{"formula": "tetragonal Mn2Pd3Pb", "sg": "P4/nmm, no. 129", "xc": "r²SCAN", "total magnetic moment per atom [μB per atom]": 0.00}
{"formula": "HoTe2", "sg": "Pnnm", "xc": "HSE", "remark": "4f levels left out", "calculated energy band gap [eV]": 0.72}
{"formula": "rhombohedral GaTa4Te8", "sg": "R3m, no. 160", "xc": "r²SCAN", "atomic volume [Å³ per atom]": 27.1}
{"formula": "monoclinic ordered NaCuMg0.5Zn0.5Te2", "sg": "P21/m, no. 11", "xc": "r²SCAN", "total magnetic moment per atom [μB per atom]": 0.00}
{"formula": "monoclinic nickel(II) tungstate", "xc": "r2SCAN+U+rVV10", "highest magnetic moment on any atom [Bohr magnetons]": 1.70, "saturation magnetization [T]": 0.00, "energetic preference for ferromagnetism over the lowest-lying alternative ordering [meV per magnetic atom]": -8, "experiment": "ordered moment = 2.25 μB (single crystal, for Ni, single-crystal neutron diffraction)"}
{"formula": "orthorhombic TiRhSi", "sg": "Pnma, no. 62", "case": "(100) slab", "xc": "r²SCAN", "γ_surf [J/m^2]": 2.45}
{"formula": "monoclinic PbSnS2", "sg": "Cm, no. 8", "xc": "HSE", "calculated energy band gap [eV]": 1.25, "experiment": "PbSnS2 (Pnma): optical gap = 1.05 eV"}
{"formula": "rhombohedral Cs10Si4Te3", "sg": "R3m, no. 160", "xc": "r2SCAN+rVV10, harmonic", "lowest zone-centre optical mode frequency calculated with r2SCAN (negative if imaginary) [1/cm]": 24, "highest Γ-point phonon frequency without LO-TO splitting (r2SCAN) [1/cm]": 508, "DFT (r2SCAN) frequency of the lowest-lying period-doubling lattice mode (imaginary taken as negative) [1/cm]": 17, "softest unstable phonon frequency calculated with the r2SCAN functional (negative, or 0 if there is none) [1/cm]": 0, "highest phonon frequency calculated with r2SCAN [1/cm]": 508, "⟨ωph⟩ (r2SCAN) [1/cm]": 98}
{"formula": "hexagonal Ba2AgBiTe", "sg": "P63/mmc, no. 194", "xc": "r2SCAN+rVV10", "ρ [g/cm^3]": 6.48, "E_compound − E_competing phases [meV per atom]": 3, "cohesive energy [eV atom⁻¹]": 3.85}
{"formula": "SrSO4", "sg": "I41/amd", "case": "(100) surface", "xc": "r²SCAN", "γ_surf [J/m^2]": 0.35}
{"formula": "MnRh2O4", "sg": "Fd-3m", "xc": "r2SCAN+U", "ρ [g/cm^3]": 6.70, "E_compound − E_competing phases [meV per atom]": -15}
{"formula": "rhombohedral Pt4P", "sg": "R-3m, no. 166", "case": "(0001) slab", "xc": "r²SCAN", "electron work function [eV]": 5.38}
{"formula": "monoclinic Sc4SnO", "sg": "C2/c, no. 15", "case": "(100) slab", "xc": "r²SCAN", "electron work function [eV]": 4.20}
{"formula": "rhombohedral NpHfC2", "sg": "R-3m, no. 166", "case": "(10-14) slab", "xc": "r²SCAN", "γ_surf [J/m^2]": 1.51}
{"formula": "orthorhombic BaYGaTaN3", "sg": "Cmcm, no. 63", "case": "(010) slab", "xc": "the study of adsorption in BEEF-vdW (on RPBE's structures)", "σ_BEEF-vdW(ΔE_ads(H)) [eV]": 0.15, "σ_BEEF-vdW(ΔE_ads(O)) [eV]": 0.15, "BEEF-vdW error estimate for the adsorption energy of hydrogen relative to that of oxygen [eV]": 0.22}
{"formula": "Sr2Pa2O7", "sg": "P21", "xc": "r²SCAN", "enthalpy of formation [eV atom⁻¹]": -3.65}